VSe (space group P6₃/mmc, hexagonal), (112̄0) surface, 5.5 Å thick layer
functional: PBE
remark: not the ground state
surface energy: 0.72 J/m2

NbTiB₂ (space group Amm2, orthorhombic), Ti-site Mg, 1 out of 7
functional: r2SCAN
density of states within about 0.4 eV of the Fermi level: 0.369 states/eV per atom

Bi₂Te₂S (space group R3̄m, rhombohedral), 2D form, number of layers: 1
functional: PBE0@PBE
ionization energy: 6.13 eV

Sn₂GePb (space group P3m1, trigonal), (112̄0) surface, 9.2 Å thick layer
functional: PET-OMat-S (machine-learned potential)
surface energy: 0.32 J/m2

Mn2AlB2 MAB phase (space group Cmmm), (100) surface, 7.2 Å film
functional: PBEsol
surface energy: 3.55 J/m2

ordered Sn₀.₂₅Ge₀.₇₅ (space group R3m, rhombohedral)
functional: r2SCAN
density of states within about 0.4 eV of the Fermi level: 0.051 states/eV per atom

AlY₂Si₂ (space group C2/m, monoclinic), neutral Si vacancy defect, 35-atom supercell, referenced to the pure elements
functional: r2SCAN
defect formation energy: 1.93 eV

tetragonal SnP, (110) surface, 5.4 Å thick layer
functional: PBEsol
surface energy: 0.48 J/m2

wurtzite CdSe, (101̄0) surface, 14.9 Å thick layer
functional: PBEsol
calculated band gap: 1.00 eV
expt.: bulk CdSe (α, P63mc): band gap = 1.74 eV (298 K)

InSnPBr (space group R3m), neutral Sn-on-P antisite, 28-atom cell
functional: PBEsol
mean outward shift of the defect site's first shell of neighbours: 0.164 Å
largest shift of a host atom: 0.305 Å

LuCl₃ (space group C2/m, monoclinic)
functional: r2SCAN
remark: doubtful: it includes the strain energy of another functional's geometry
energy of formation: -2.57 eV/atom
expt.: formation enthalpy = -226 kcal/mol (298 K, critical evaluation of experiments)

reidite (ZrSiO₄) (space group I4₁/a, tetragonal), (001) surface, 8.0 Å thick layer
functional: PBE
calculated smallest direct gap: 4.153 eV

Pt₂PdCs₂Se₄ (space group Fmmm, orthorhombic), (110) surface, 5.7 Å thick layer
functional: PET-OMat-S (machine-learned potential)
remark: doubtful: the cells may differ in a second way, such as a distortion that only some of them made, so their differences needn't come from the stated change
surface energy: 0.58 J/m2

ordered Sn₀.₅Ge₀.₅Sb (space group R3m, rhombohedral), (112̄0) surface, 9.7 Å thick layer
functional: PBEsol
work function: 4.52 eV

Cu₂CsI₃ (space group Cmcm, orthorhombic), neutral I vacancy defect (4-fold site), periodic cell with 24 atoms
functional: HSE06
calculated widest gap near the Fermi level: 1.787 eV
calculated gap between filled and empty levels: 0.763 eV
net spin moment of the cell: 1 μB
largest spin moment on one atom: 0.073 μB

CdCl₂ (space group R3̄m, rhombohedral), 2D form, 2L
functional: HSE06@PBE
calculated smallest direct gap: 5.065 eV
expt.: bulk CdCl2 (R-3m): band gap = 6.4 eV (single crystal, near-normal-incidence reflectance)

alpha-PbO2-type SnO2 (space group Pbcn)
functional: PBE0@PBE
calculated band gap: 3.71 eV
expt.: SnO2 (Pbcn): band gap = 3.74 eV (film, optical transmission)

TiPBr (space group P3m1, trigonal), 2D form, 5L
functional: rVV10
cleavage energy: 0.47 J/m2

InBPSb (space group P3m1, trigonal), (112̄0) surface, 3.9 Å thick layer
functional: PBEsol
surface energy: 0.51 J/m2

wurtzite CdTe (space group P6₃mc, hexagonal), (112̄0) surface, 9.2 Å thick layer
functional: PET-OMat-S (machine-learned potential)
surface energy: 0.16 J/m2

B2 ZnTi (space group Pm3̄m, cubic), (110) surface, 4.4 Å thick layer
functional: optB88-vdW
surface energy: 1.76 J/m2

GaAl₂NP₂ (space group P3m1, trigonal), (112̄0) surface, 3.6 Å thick layer
functional: PBEsol
electron affinity: 3.86 eV

AlGaInN₃ (space group P3m1, trigonal), neutral N vacancy defect (next to 1 Al and 3 In), 36-atom supercell, referenced to the pure elements
functional: SevenNet-l3i5+D3(BJ) (machine-learned potential)
defect formation energy: 1.77 eV

δ-TiN, (110) surface, 8.9 Å thick layer
functional: LDA
mean distance to the nearest neighbour: 2.020 Å
distance between the film's outermost nuclei: 7.319 Å
shortest distance between two atoms: 1.964 Å